Computed values

Calculations on CdSnP2 in P-4m2 (at 2 GPa) with PBE (remark: without LO-TO splitting) yield a maximum zone-center phonon frequency (no LO-TO splitting) of 317 cm⁻¹.
With PBE, we obtain for TaVCSn in Pmm2 (remark: without LO-TO splitting) a maximum zone-center phonon frequency (no LO-TO splitting) of 693 cm⁻¹.
With PBE, we obtain for antiperovskite Cr3GaN (remark: without LO-TO splitting) a maximum zone-center phonon frequency (no LO-TO splitting) of 647 cm⁻¹.
Calculations on 2H-AlN (+3% uniaxial strain along [11-20]) with PBEsol (remark: without LO-TO splitting) yield a maximum zone-center phonon frequency (no LO-TO splitting) of 707 cm⁻¹. Experimentally, AlN (F-43m) has a highest zone-centre phonon of 646 cm⁻¹ (film, infrared spectroscopic ellipsometry).
With PBE, we obtain for SrHfC4 in C2/m (remark: without LO-TO splitting) a maximum zone-center phonon frequency (no LO-TO splitting) of 1591 cm⁻¹.
With PBEsol, we obtain for Hg2ZnTe3 in C2 (+2% biaxial strain in the (100) plane, other dimensions held) (remark: without LO-TO splitting) a maximum zone-center phonon frequency (no LO-TO splitting) of 190 cm⁻¹.
With SevenNet-0 (machine-learned potential), we obtain for Ce2GdO3 in P-3m1 (remark: without LO-TO splitting) a maximum zone-center phonon frequency (no LO-TO splitting) of 394 cm⁻¹.
With LDA, we obtain for rock-salt GeC (+3% biaxial strain in the (001) plane, other dimensions held) (remark: without LO-TO splitting) a maximum zone-center phonon frequency (no LO-TO splitting) of 252 cm⁻¹.
With MACE-MPA-0 (machine-learned potential), we obtain for ScInAl2O6 in R3 (+2% biaxial strain in the (11-20) plane, other dimensions held) (remark: without LO-TO splitting) a maximum zone-center phonon frequency (no LO-TO splitting) of 633 cm⁻¹.
With LDA, we obtain for rock-salt ZrS in Fm-3m (remark: without LO-TO splitting) a maximum zone-center phonon frequency (no LO-TO splitting) of 271 cm⁻¹.
With MACE-MPA-0 (machine-learned potential), we obtain for AgTaS3 in R3c (remark: without LO-TO splitting) a maximum zone-center phonon frequency (no LO-TO splitting) of 416 cm⁻¹.
With PBEsol, we obtain for ordered In0.5Al0.5P in P-4m2 (+2% biaxial strain in the (001) plane) (remark: without LO-TO splitting) a maximum zone-center phonon frequency (no LO-TO splitting) of 407 cm⁻¹.